crystal  symmetry  case  theory  remark  result  experimental value
cubic Al2CoLi  Fm-3m  -  MACE-MPA-0 (machine-learned potential)  without LO-TO splitting  highest phonon wavenumber at q = 0 (without LO–TO splitting) 467 cm-1  -
orthorhombic AuPb2SbS4  Pmmm  under 1.5 GPa pressure  PBEsol  -  length of lattice vector a 4.018 angstrom; lattice parameter b 5.586 angstrom; lattice constant c 7.990 angstrom; mass per unit volume 7.976 g cm⁻³; average distance from each atom to its closest neighbor 2.791 angstrom; average nearest-neighbor distance at the 6-coordinate Pb site 2.821 angstrom  -
tetragonal Hf2PbBaO6  P4/mmm  -  PBEsol  -  mean atomic volume 14.2 Å³ per atom  -
trigonal ordered WS0.5Se1.5  P3m1  (0001) biaxial strain, ε = +0.75%  PBE+D3(BJ)  -  perpendicular strain ε⊥ along the (0001) normal -0.276 %  -
CoPtNiSi6  P3m1  -  PBEsol  -  DOS near EF (about ±0.2 eV) 0.189 states/eV per atom  -
monoclinic SnZrS4  P2/m  +2% [001] uniaxial strain  PET-OMAD-S+D3(BJ) (machine-learned potential)  -  mean atomic volume 21.1 Å³ per atom  -
Cu2CN2  I4/mmm  -1.5% biaxial strain in the (100) plane  PBEsol  -  calculated energy band gap 0.26 eV  -
La2CuTiS6  Fm-3m  -  PBEsol  -  mean atomic volume 19.8 Å³ per atom  -
monoclinic BiSbSTe2  Pm  (001) biaxial strain, ε = +1.5%  PBEsol+D3  doubtful: the gap is so narrow that the bands may be crossed or inverted  calculated energy band gap 0.08 eV  -
Ga2In3P5  Imm2  -  PBEsol  -  hole conductivity effective mass (directional harmonic mean) 0.154 mₑ  -
Ni6Si2Ge  P-6  on the lattice of Pd6Si2Ge  PBE  -  calculated energy band gap 0.00 eV  -
Nb5C2N3  C2/m  -  r²SCAN  -  ΔEf -1.01 eV atom⁻¹  -
orthorhombic V3B4  Immm  (010) biaxial strain, ε = +2%  r²SCAN  -  longest B bond length in the first coordination shell 1.786 angstrom; perpendicular strain ε⊥ along the (010) normal -1.063 %  -
trigonal ordered Mg2Ge0.5Si0.5O4  P3m1  +1.6% strain along the [0001] axis, no transverse cell relaxation  PBEsol  -  CBM effective mass 0.40 mₑ  -
rhombohedral Al4C2Si  R3m  -  PET-MAD-S 1.6 (machine-learned potential)  doubtful: it relaxed to a cell whose proportions differ from the given one's by over 8%; without LO-TO splitting  highest phonon wavenumber at q = 0 (without LO–TO splitting) 825 cm-1  -
rhombohedral SnCdP2  R3m  -2.4% [1-100] uniaxial strain  LDA  -  mean atomic volume 24.5 Å³ per atom  -
trigonal AlIn2P3  P-3m1  ordered, space group P3m1, 17% unlike pairs  PBE  -  mass per unit volume 4.947 g cm⁻³; average distance from each atom to its closest neighbor 2.665 angstrom; length of lattice vector a 3.816 angstrom; lattice constant c 18.61 angstrom  -
trigonal Mo2W  P-3m1  (0001) biaxial strain, ε = +2.4%  PET-OMat-S (machine-learned potential)  -  lowest Γ-point phonon frequency excluding acoustic modes (imaginary reported as negative) 160.0 cm-1  -
tetragonal BiAuMg  P4/nmm  -  PET-OMat-S (machine-learned potential)  -  ΔEf -0.20 eV atom⁻¹  -
rhombohedral ordered InGa0.5Al0.5S3  R3  -  SevenNet-0 (machine-learned potential)  -  lowest Γ-point phonon frequency excluding acoustic modes (imaginary reported as negative) 29.82 cm-1  -
orthorhombic PtCs2Br3F3  Fmm2  -  PBE0  -  calculated energy band gap 3.37 eV  -
BaErMn2O5  P4/nmm  -  PBE+U  -  mean atomic volume 13.4 Å³ per atom  -
PdPt3  P4/mmm  -  PBEsol  -  mean atomic volume 14.8 Å³ per atom  -
cubic Bi4Cd3Nb2  P-43m  -  MACE-MPA-0 (machine-learned potential)  -  ΔEf 0.37 eV atom⁻¹  -
CaMg2Bi2  P-3m1  -  SevenNet-l3i5 (machine-learned potential)  -  mean atomic volume 30.8 Å³ per atom  volume = 29.76 Å³/atom (diffraction)
orthorhombic Na2SiO3  Cmc21  (010) biaxial strain, ε = +2.4%  PET-MAD-S 1.6 (machine-learned potential)  -  mean atomic volume 13.1 Å³ per atom  unstrained Na2SiO3 (Cmc21): volume = 12.58 Å³/atom (diffraction)
rhombohedral SnLuPBr  R3m  -0.75% [0001] uniaxial strain  rVV10  -  length of lattice vector a 3.881 angstrom; lattice constant c 25.69 angstrom; mass per unit volume 6.015 g cm⁻³; average distance from each atom to its closest neighbor 2.809 angstrom; minimum first-shell distance around Br 2.923 angstrom; longest Br bond length in the first coordination shell 2.923 angstrom  -
wurtzite GaN  -  -  PBE  -  calculated energy band gap 1.95 eV  band gap = 3.39 eV (2H, direct)
hexagonal NaK5Te3  P-62m  -  PBE  -  CBM effective mass 0.24 mₑ  -
trigonal ordered Mg0.25Zn0.75O  P3m1  (11-20) biaxial strain, ε = +1%  rigid-ion Morse (force field)  -  mean atomic volume 11.8 Å³ per atom  -
SrCaTi2O6  I4mm  -  PBEsol0  -  calculated minimum direct energy gap 4.240 eV  -
orthorhombic In2ScN3  Cmc21  +1% strain along the [001] axis, no transverse cell relaxation  r²SCAN  -  average distance from each atom to its closest neighbor 2.129 angstrom; minimum first-shell distance around In 2.170 angstrom; longest In bond length in the first coordination shell 2.187 angstrom  -